Within DFT-HSE06, GaVO4 (Cmcm) (+0.75% uniaxial strain along [100]) is found to have a calculated smallest direct gap of 4.936 eV, an energy relative to the unstrained cell of 0.420 meV/atom and a uniaxial stress, positive in tension of 1.618 GPa.
Within DFT-HSE06, Sr3CaO4 (Pm-3m) is found to have a calculated smallest direct gap of 4.841 eV.
O8TiW2 (P-3m1, no. 164) (in the unit cell of ZrW2O8) was studied in DFT (LDA), where its calculated smallest direct gap equals 2.427 eV.
C2N2S2Se (Pnma, no. 62) (at a pressure of 1 GPa) was studied in r2SCAN+D4, where its calculated smallest direct gap equals 2.509 eV.
As3Ga4InP2 (R3m, no. 160) was studied in DFT-PBEsol, where its calculated smallest direct gap equals 0.158 eV.
CsI2KO6 (Pm, no. 6) (ε_biax = +0.75% in the (001) plane) was studied in DD-RSH-CAM, where its calculated smallest direct gap equals 5.869 eV.
β-mercuric sulfide (F-43m, no. 216) was studied in HSEsol, where its calculated smallest direct gap equals 0.288 eV. Measurements on HgS (F-43m) find an optical gap of 0.54 eV (film, absorption edge from transmission and reflection).
Within vdW-DF2, Hf4LaO14Y3 (R-3m, no. 166) (ε_biax = -1.5% in the (0001) plane, all other strains zero) is found to have a calculated smallest direct gap of 3.688 eV.
HgSe2Te2Zn3 (R3m, no. 160) was studied in DFT-HSE06, where its calculated smallest direct gap equals 0.459 eV.
GaInS3 (P6_1, no. 169) (uniaxial [0001] strain of -1.5%) was studied in HSE12s, where its calculated smallest direct gap equals 3.370 eV. Experimentally, unstrained GaInS3 (P61) has a band gap of 2.73 eV (imaging spectroscopic ellipsometry).
Within SCAN, Cd2Hg4S3Se3 (P3m1, no. 156) (ε_biax = +3.6% in the (0001) plane) (remark: doubtful: the gap is so narrow that the bands may be crossed or inverted) is found to have a calculated smallest direct gap of 0.042 eV.
Within mBJ, La2O6SnSr (R3, no. 146) is found to have a calculated smallest direct gap of 4.822 eV.
Within DFT-r2SCAN, MgHg3Se4 (Pc) (+2% uniaxial strain along [001]) (remark: doubtful: the gap is so narrow that the bands may be crossed or inverted) is found to have a calculated smallest direct gap of 0.069 eV.
Within GW (G0W0@HSE06), C2H6N10O2 (P-1, no. 2) (at a pressure of 3 GPa) is found to have a calculated smallest direct gap of 5.985 eV.
La7YO12 (Pm) (at 3 GPa) was studied in PBE0-1/3, where its calculated smallest direct gap equals 5.480 eV and its median energy of the optical transitions equals 11.49 eV.
Ag2ZnSiSSe3 (Cm) (+2.4% biaxial strain in the (001) plane, other dimensions held) was studied in B3LYP, where its calculated smallest direct gap equals 2.077 eV.